Simulation summary

| crystal | space group | case | experiment | functional | remark | result |
|---|---|---|---|---|---|---|
| chromium nickel fluoride (CrNiF6) | R-3, no. 148 | under biaxial strain of -3% in the (0001) plane | - | HSE | - | net magnetization 0.00 μB per atom |
| iron nickel boride (FeNi7B4) | Cmm2, no. 35 | under +3% shear between [001] and [010] | - | GGA-PBEsol | - | avg. NN distance rNN 2.101 Å; minimum distance from Ni to its nearest neighbors 2.091 Å; distance from nickel to the furthest atom in its first coordination sphere 2.700 Å |
| chalcopyrite copper indium ditelluride | - | -2.25% uniaxial strain parallel to [001] | unstrained CuInTe2 (I-42d): band gap 1.06 eV | HSE | - | theoretical smallest valence-to-conduction band gap at the same k-point 1.015 eV; energy relative to the unstrained structure 1.833 meV/atom; uniaxial stress (tension positive) -0.824 GPa |
| lead zinc sulfide (PbZn6S7) | R3m, no. 160 | at the lattice parameters of CdZn6S7 | - | BEEF-vdW | - | electron effective mass 1.08 m_0 |
| indium telluride (In2Te) | P63/mmc, no. 194 | - | - | r2SCAN-L | - | cell volume per atom 32.7 Å^3/atom |
| Ga4SiC4 | P63mc | - | - | HSE | - | theoretical smallest valence-to-conduction band gap at the same k-point 2.869 eV |
| Mn4Pd5 intermetallic | I4/mmm, no. 139 | - | - | HSE | not the ground state | theoretical band gap Eg 0.00 eV |
| strontium magnesium selenide (Sr2MgSe3) | Immm, no. 71 | - | - | PET-OMat-S (machine-learned potential) | - | cell volume per atom 27.9 Å^3/atom |
| AlGaS2Se | Cmc21, no. 36 | - | - | MACE-MPA-0+D3(BJ) (machine-learned potential) | - | cell volume per atom 20.6 Å^3/atom |
| cobalt palladium nickel silicide (CoPdNi2Si4) | Pm, no. 6 | under biaxial strain of -1.5% in the (001) plane | - | rev-vdW-DF2 | - | N(E) within ~0.2 eV of EF 0.267 states/eV per atom |
| hafnium tantalum tungsten silicide (HfTaW2Si4) | Pmmm, no. 47 | - | - | OFR2 | - | N(E) within ~0.2 eV of EF 0.531 states/eV per atom |
| TiFe2CoNi intermetallic | P4mm, no. 99 | - | - | GGA-PBEsol | - | N(E) within ~0.2 eV of EF 1.151 states/eV per atom; spin polarisation of the electronic states near the Fermi level -60.93 %; highest spin moment of any atom 2.792 μ_B |
| PuIn2 intermetallic | Fd-3m, no. 227 | - | - | rMS-RPBEl | - | spin polarisation of the electronic states near the Fermi level 79.85 %; highest spin moment of any atom 5.560 μ_B |
| Zr2AuZn3 intermetallic | R-3m, no. 166 | - | - | PET-OMat-S (machine-learned potential) | - | bulk modulus 105 GPa |
| InGa3Sb3As | R3m, no. 160 | - | - | HSE | - | theoretical band gap Eg 0.55 eV |
| Sc2CoAl intermetallic | P4/mmm, no. 123 | - | - | MGGAC | - | net magnetization 0.21 μB per atom |
| CsNa2PO4 | I-42m, no. 121 | at the lattice parameters of CsNa2VO4 | - | optB88-vdW | - | electron effective mass 0.44 m_0 |
| zinc copper sulfide (Zn3CuS4) | P-43m, no. 215 | - | - | GGA-PBEsol | - | longitudinal sound velocity vl (polycrystalline) 5.178 km s⁻¹; aggregate shear-wave velocity VS 2.451 km s⁻¹; Debye temperature (elastic) 309.8 K |
| ordered GaTe0.5Se0.5 | P63mc, no. 186 | - | - | PET-OMat-S+D3(BJ) (machine-learned potential) | - | wavenumber of the lowest-lying optical phonon at the Brillouin zone centre (negative if imaginary) 17.26 cm-1 |
| Mn4NiIn5 intermetallic | P4/mmm, no. 123 | - | - | WC | - | N(E) within ~0.2 eV of EF 0.728 states/eV per atom; spin polarisation of the electronic states near the Fermi level -41.57 %; highest spin moment of any atom 3.419 μ_B |
| LiGaC4N4 | P-43m, no. 215 | - | - | HSE | - | bulk modulus 26 GPa |
| La2BiO2 | I4/mmm | - | - | GGA-PBEsol | - | N(E) within ~0.2 eV of EF 0.157 states/eV per atom |
| barium indium oxide (BaIn2O4) | R-3m, no. 166 | under +3.6% shear between [1-100] and [11-20] | - | r2SCAN+D3(BJ) | - | energy relative to the unstrained structure 1.165 meV/atom; shear stress component 0.606 GPa |
| β-indium(II) selenide | P63/mmc, no. 194 | (0001) plane strained biaxially by +2%, remaining dimensions unchanged | - | r2SCAN+D3(BJ) | - | wavenumber of the lowest-lying optical phonon at the Brillouin zone centre (negative if imaginary) 14.87 cm-1 |